DFT results

bismuth telluride (space group I41md) by DFT (PBEsol) -> reflectance at 589 nm 52.63 %, refractive index at 589 nm 4.700, extinction coefficient at 589 nm 2.683, refractive index at 193 nm 1.035, extinction coefficient at 193 nm 1.683 [experimental value: Bi2Te3 (R-3m): refractive index = 9.2 (single crystal, at 11000 nm, 118 K, infrared)]
CrNi2Rh (space group F222), (001) biaxial strain, ε = -2.4% by DFT (PBEsol) (remark: doubtful: it relaxed to a cell whose proportions differ from the given one's by over 8%) -> reflectance at 589 nm 75.56 %, refractive index at 589 nm 3.687, extinction coefficient at 589 nm 6.194, refractive index at 193 nm 0.899, extinction coefficient at 193 nm 2.079
Al2Ga6Sc (space group P6/mmm) by LAK -> reflectance at 589 nm 82.45 %, refractive index at 589 nm 2.356, extinction coefficient at 589 nm 6.515, refractive index at 193 nm 0.274, extinction coefficient at 193 nm 2.368
Pd6Te (space group R-3m) by r2SCAN meta-GGA -> reflectance at 589 nm 61.20 %, refractive index at 589 nm 2.287, extinction coefficient at 589 nm 3.574, refractive index at 193 nm 1.621, extinction coefficient at 193 nm 1.649
Ga3Hf4Nb (space group I4/mmm), fixed Ti4NbGa3 cell by DFT (PBEsol) -> reflectance at 589 nm 62.16 %, refractive index at 589 nm 4.724, extinction coefficient at 589 nm 4.144, refractive index at 193 nm 1.481, extinction coefficient at 193 nm 2.267
Ag3Nb (space group P4/nmm) by r²SCAN+rVV10 -> reflectance at 589 nm 66.93 %, refractive index at 589 nm 2.063, extinction coefficient at 589 nm 3.946, refractive index at 193 nm 1.045, extinction coefficient at 193 nm 1.788
Cs2PSbZn2 (space group P-6m2), fixed Cs2Zn2AsP cell by r2SCAN meta-GGA -> reflectance at 589 nm 29.50 %, refractive index at 589 nm 3.133, extinction coefficient at 589 nm 0.832, refractive index at 193 nm 1.544, extinction coefficient at 193 nm 1.810
Ba3In2O6 (space group I4/mmm), (001) biaxial strain, ε = -2.4% by HSE06 hybrid DFT (remark: doubtful) -> reflectance at 589 nm 11.20 %, refractive index at 589 nm 2.006
IrV5 (space group Cmmm), 4 GPa by r2SCAN meta-GGA -> reflectance at 589 nm 62.43 %, refractive index at 589 nm 3.466, extinction coefficient at 589 nm 4.118, refractive index at 193 nm 1.052, extinction coefficient at 193 nm 2.600
ordered Sc0.2Al0.8N (space group Immm) by r2SCAN meta-GGA -> reflectance at 589 nm 17.79 %, refractive index at 589 nm 2.458, extinction coefficient at 589 nm 0.000, refractive index at 193 nm 2.691, extinction coefficient at 193 nm 0.770 [experimental value: Sc0.2Al0.8N (wurtzite, P63mc): refractive index = 2.124 (film, at 1550 nm, in the basal plane, prism coupling)]
AuNbS3 (space group P21/m) by rev-vdW-DF2 -> reflectance at 589 nm 33.99 %, refractive index at 589 nm 3.275, extinction coefficient at 589 nm 1.253, refractive index at 193 nm 1.442, extinction coefficient at 193 nm 1.935
ordered V3Ge0.5Si0.5 (space group Pm-3), 6 GPa by MVS -> reflectance at 589 nm 59.95 %, refractive index at 589 nm 4.011, extinction coefficient at 589 nm 3.867, refractive index at 193 nm 1.806, extinction coefficient at 193 nm 2.095
ilmenite-type calcium stannate, sheared by +1.5% between the [1-100] and [11-20] axes by HSE06+BSE -> reflectance at 589 nm 11.44 %, refractive index at 589 nm 2.022
mercury sulfide (space group P63/mmc) by MS0 (remark: doubtful: it relaxed to a cell whose proportions differ from the given one's by over 8%) -> reflectance at 589 nm 21.83 %, refractive index at 589 nm 2.405, extinction coefficient at 589 nm 0.844, refractive index at 193 nm 1.776, extinction coefficient at 193 nm 1.391 [experimental value: HgS (vermilion, P3121): refractive index = 3]
lanthanum yttrium oxide (space group Pm-3m) by HLE17 -> reflectance at 589 nm 15.69 %, refractive index at 589 nm 1.861, extinction coefficient at 589 nm 0.803, refractive index at 193 nm 1.794, extinction coefficient at 193 nm 1.262
Al2AsGaN2 (space group I4mm) by rMS-RPBEl (remark: doubtful: the result may have an error that comes from the set-up or the analysis) -> reflectance at 589 nm 17.34 %, refractive index at 589 nm 1.866, extinction coefficient at 589 nm 0.903
Nb4O5 (space group P42/nmc), (100) biaxial strain, ε = -1.2% by r2SCAN meta-GGA -> reflectance at 589 nm 41.42 %, refractive index at 589 nm 4.252, extinction coefficient at 589 nm 1.204, refractive index at 193 nm 1.727, extinction coefficient at 193 nm 1.350
Cu2HgS2Se2Sn (space group P1), 4 GPa by BEEF-vdW -> reflectance at 589 nm 31.15 %, refractive index at 589 nm 3.138, extinction coefficient at 589 nm 1.052, refractive index at 193 nm 2.031, extinction coefficient at 193 nm 1.760
O4Rb3Re (space group Imm2), uniaxial strain ∥ [001]: +1.2% by r²SCAN0 -> reflectance at 589 nm 7.959 %, refractive index at 589 nm 1.786, extinction coefficient at 589 nm 0.000, refractive index at 193 nm 2.079, extinction coefficient at 193 nm 0.319
In6NP3Sb2 (space group P3m1) by r2SCAN meta-GGA -> reflectance at 589 nm 33.38 %, refractive index at 589 nm 3.585, extinction coefficient at 589 nm 0.709, refractive index at 193 nm 1.177, extinction coefficient at 193 nm 2.278
GaS3Sb3Te3 (space group Pm), uniaxial strain ∥ [010]: -0.5% by rev-vdW-DF2 -> reflectance at 589 nm 59.39 %, refractive index at 589 nm 4.430, extinction coefficient at 589 nm 3.761, refractive index at 193 nm 1.306, extinction coefficient at 193 nm 1.678
CaH6Ti (space group R-3) by DFT (PBEsol) (remark: doubtful: the result may have an error that comes from the set-up or the analysis) -> reflectance at 589 nm 10.55 %, refractive index at 589 nm 1.351, extinction coefficient at 589 nm 0.717
Cu4Ga3Sn3 (space group P3m1) by DFT (PBEsol) -> reflectance at 589 nm 78.93 %, refractive index at 589 nm 2.359, extinction coefficient at 589 nm 5.788, refractive index at 193 nm 0.685, extinction coefficient at 193 nm 2.064
AuMn3N (space group P-4m2), (110) biaxial strain, ε = +1.5% by DFT (PBEsol) -> reflectance at 589 nm 53.39 %, refractive index at 589 nm 3.467, extinction coefficient at 589 nm 3.131, refractive index at 193 nm 1.461, extinction coefficient at 193 nm 2.267